First-principles data

Within SevenNet-l3i5 (machine-learned potential), Hf₃ZrC₂ [Pm, monoclinic] (+2% [010] uniaxial strain) is found to have an atomic volume of 17.3 Å³/atom.

Within DFT-PBEsol, Ag2HgGeSe2Te2 [P1] is found to have an atomic volume of 28.3 Å³/atom.

HfZrPtCo [F-43m, cubic] was studied in r²SCAN+rVV10, where its atomic volume equals 17.3 Å³/atom.

Cu₃Co₂PtNi₂ [Fmmm, orthorhombic] was studied in DFT-HSE06 (remark: doubtful: it relaxed to a cell whose proportions differ from the given one's by over 8%), where its atomic volume equals 12.5 Å³/atom.

Ta₂Co [I4/mcm, tetragonal] was studied in PET-MAD-S 1.6 (machine-learned potential), where its atomic volume equals 15.3 Å³/atom. When it is measured, the volume is 15.49 Å³/atom (diffraction).

Within DFT-HSE06, NaSrHgBi [F-43m, cubic] (under biaxial strain of -3% in the (001) plane) is found to have an atomic volume of 29.8 Å³/atom.

Within DFT (LDA), Hf₂BiAs [R-3m, rhombohedral] is found to have an atomic volume of 21.6 Å³/atom.

Within DFT-r2SCAN, ScGe₃ [P6₃/mmc, hexagonal] is found to have an atomic volume of 18.4 Å³/atom.

Within DFT-r2SCAN, Mo2W7 [P-3m1] is found to have an atomic volume of 15.9 Å³/atom.

Within HSEsol, Sc2C [P-3m1] (-0.75% biaxial strain in the (0001) plane) is found to have an atomic volume of 17.3 Å³/atom.

BaSeCl [C2/m] was studied in DFT-r2SCAN, where its atomic volume equals 31.2 Å³/atom.

Within r²SCAN+rVV10, La₃Ag₂NiGa₂Sn [Cm, monoclinic] is found to have an atomic volume of 22.8 Å³/atom.

Within DFT-PBEsol, ZnInPO [Pmc2₁, orthorhombic] (-0.75% [100] uniaxial strain) is found to have an atomic volume of 17.6 Å³/atom.

PbPdSe₂O₆ [C2/c, monoclinic] was studied in DFT-PBEsol, where its atomic volume equals 15.8 Å³/atom.

HfTiMo₂O₁₀ [P-1, triclinic] was studied in DFT-r2SCAN, where its atomic volume equals 15.3 Å³/atom.

Within DFT-r2SCAN, Cd₂WNbN₄ [P-6m2, hexagonal] (at 7.5 gigapascals) is found to have an atomic volume of 11.3 Å³/atom.